First-principles data

* Ni2VSi in Pmm2, No. 25: r²SCAN (remark: doubtful: it includes the strain energy of another functional's geometry) formation energy -0.30 eV per atom
* Ti2W2VN5 in I4mm, No. 107: RPBE density of states within about 0.2 eV of the Fermi level 0.480 states/eV per atom
* InGaN2 in P-4m2, No. 115, +0.5% (001) biaxial strain: GGA-PBEsol strain normal to the (001) plane -0.598 %
* InAl3Sb4 in R3m, No. 160, with the lattice vectors of InGa3Sb4: HSEsol calculated band gap 1.37 eV
* VCoAg in Imm2, No. 44, +1.5% (001) biaxial strain: GGA-PBEsol (remark: doubtful) density of states within about 0.2 eV of the Fermi level 0.933 states/eV per atom, mean Fermi velocity 1.894 10⁵ m/s
* PdMoTe4 in P-3m1, No. 164, at a pressure of 1 GPa: rev-vdW-DF2 change in volume -1.968 %
* NbMoRu6 in P4/mmm, No. 123: rev-vdW-DF2 volume 14.3 Å³ per atom
* SbTaBr8 in P2/m, No. 10: r²SCAN (remark: doubtful: it includes the strain energy of another functional's geometry) formation energy -0.94 eV per atom
* SnZnSeTe in P4/mmm, No. 123: PET-MAD-S 1.6 (machine-learned potential) bulk modulus 53 GPa
* CaCdZn2O4 in Amm2, No. 38, -1.5% (010) biaxial strain: PBEsol+SOC hole mass (harmonic mean over directions) 0.606 m_e
* PbTiS3 in R3m, No. 160: TPSS calculated band gap 0.00 eV
* MgCdZn2O4 in Pm, No. 6, -0.8% (001) biaxial strain: GGA-PBE hole mass (harmonic mean over directions) 0.532 m_e, energy relative to the unstrained cell 0.867 meV/atom, mean in-plane stress, positive in tension -1.180 GPa
* WMoS2Te2 in P-6m2, No. 187, [11-20]–[0001] shear strain: +0.75%: r2SCAN+rVV10 lowest optical phonon at the zone centre (negative if imaginary) 24.16 cm⁻¹
* W3MoTe8 in P-6m2, -1.2% uniaxial strain along [11-20]: rev-vdW-DF2 (remark: doubtful) electron effective mass 0.46 electron masses
* W3Mo2 in C2/m, No. 12, biaxially strained by +1.6% in the (001) plane, cell otherwise fixed: LAK density of states within about 0.2 eV of the Fermi level 0.429 states/eV per atom
* HfTiFe2H2 in Amm2, No. 38: GGA-PBE longest distance from Hf to its first shell of neighbours 2.365 Å
* β-MgCl2 in P-3m1, +1.5% biaxial strain in the (0001) plane: HSE06@PBE calculated smallest direct gap 6.712 eV; vs measured: unstrained MgCl2 (R-3m): band gap = 9.2 eV
* NiAgSi4 in P4/mmm, -1% biaxial strain in the (001) plane: GGA-PBEsol volume 15.3 Å³ per atom
* Ge2SiN4 in Cc, No. 9, uniaxial [010] strain of -3%: GGA-PBEsol lowest optical phonon at the zone centre (negative if imaginary) 160.0 cm⁻¹, mean electronic relative permittivity 5.388, long-wavelength refractive index (mean over directions) 2.321
* PtNiSi in P63/mmc, No. 194, at a pressure of 7.5 GPa: WC calculated band gap 0.00 eV; vs measured: PtNiSi (P-62m) at ambient pressure: band gap = 0 eV (metallic, no gap)
* α-quartz SiO2 in P3221, No. 154, -1.5% (0001) biaxial strain: non-SCC DFTB (tight binding) energy relative to the unstrained cell 1.360 meV/atom, mean in-plane stress, positive in tension -1.215 GPa
* zinc-blende HgSe in F-43m, at 1 GPa: GGA-PBE volume 30.1 Å³ per atom; vs measured: HgSe (F-43m) at ambient pressure: volume = 28.07 Å³/atom (diffraction)
* In2PAs in P-4m2, No. 115: GGA-PBE volume 28.2 Å³ per atom
* Ge4STe3 in Pm, No. 6: GGA-PBEsol volume 24.8 Å³ per atom